r²SCAN run on tetragonal Ge3Sn (P-4m2, tetragonal), aluminum on the germanium site (Al(Ge)) (next to 4 Ge), 4.17% Al-doped (remark: doubtful: the k-mesh, or the interpolation on it, may be too coarse) finished: density of states within about 0.4 eV of the Fermi level = 0.156 states/eV per atom
GGA-PBEsol run on (10-10)-oriented aluminum nitride surface, thickness t = 8.1 Å finished: surface energy = 2.29 J/m2
HSEsol run on (11-20)-oriented trigonal AgCuCl2 surface (P3m1, trigonal), thickness t = 5.9 Å finished: calculated smallest direct gap = 3.103 eV
GGA-PBEsol run on zirconium, film, in (11-20) orientation,, with a thickness of about 8 Å finished: lattice constant a = 5.116 Å, lattice constant b = 5.504 Å, mean distance to the nearest neighbour = 3.002 Å, height between the outermost atoms = 6.076 Å
GGA-PBE run on (001)-oriented monoclinic zirconia surface (P21/c, monoclinic), thickness t = 10.6 Å finished: ionization energy = 7.12 eV
GGA-PBE run on orthorhombic lanthanum dititanate (Cmc21, orthorhombic), neutral vacancy on the lanthanum sublattice (V(La)) (7-fold site), 44 atoms per supercell finished: mean outward shift of the defect site's first shell of neighbours = 0.157 Å, largest shift of a host atom = 0.483 Å
GGA-PBE run on orthorhombic TaNbAsP (Imm2, orthorhombic) finished: density of states within about 0.2 eV of the Fermi level = 0.155 states/eV per atom, mean Fermi velocity = 3.266 10⁵ m/s, shear modulus (Hill average) = 104.1 GPa, Young's modulus (Hill average) = 262.4 GPa
HSEsol run on monoclinic sodium perrhenate (C2/c, monoclinic), neutral vacancy on the sodium sublattice (V(Na)), 24 atoms per supercell finished: calculated widest gap near the Fermi level = 4.368 eV, calculated gap between filled and empty levels = 0.000 eV, net spin moment of the cell = 1 μB, largest spin moment on one atom = 0.148 μB
PBE0@PBE run on trigonal Sn3SSe5 (P31m, trigonal), 2D slab, 2-layer-thick film (remark: doubtful) finished: electron affinity = 4.80 eV
PBE+D4 run on orthorhombic antimony selenide (Pnma, orthorhombic), 2D slab, 2-layer-thick film finished: ionization energy = 4.96 eV; vs experiment: Sb2Se3 (orthorhombic, Pbnm setting, Pnma): ionisation energy = 5.13 eV ((100) face, XPS valence band edge and secondary electron cut-off)
GGA-PBEsol run on Al3In5Ga2As10 (Pm) finished: density = 5.049 g/cm³, mean distance to the nearest neighbour = 2.504 Å, lattice constant a = 7.186 Å, lattice constant b = 4.168 Å, lattice constant c = 17.12 Å, β of the conventional cell = 97.94 °
DFT-LDA run on magnesium oxide, neutral vacancy on the magnesium sublattice (V(Mg)), Mg-rich limit, 54-atom supercell (remark: doubtful: it includes the strain energy of another functional's geometry) finished: defect formation energy = 9.15 eV
r2SCAN+D3(BJ)-ATM run on trigonal TiSnS3Se (P3m1, trigonal), neutral vacancy on the sulfur sublattice (V(S)) (site 1 of 3), biaxially strained by +1.6% in the (0001) plane, supercell of 24 atoms, pure-element chemical potentials (remark: doubtful: it includes the strain energy of another functional's geometry) finished: defect formation energy = 2.07 eV
PBE+D3(BJ) run on monoclinic TaReS4 (Pm, monoclinic) finished: energy of formation = -1.03 eV/atom
PBE+D3(BJ) run on tetragonal CsSeO4 (I41/amd, tetragonal) finished: density of states within about 0.4 eV of the Fermi level = 0.804 states/eV per atom
GGA-PBEsol run on In (Im-3m), (111) surface, 6.4 Å film finished: surface energy = 0.46 J/m2; vs experiment: In (I4/mmm): mean surface energy = 0.674 J/m² (high temperature, near melting point)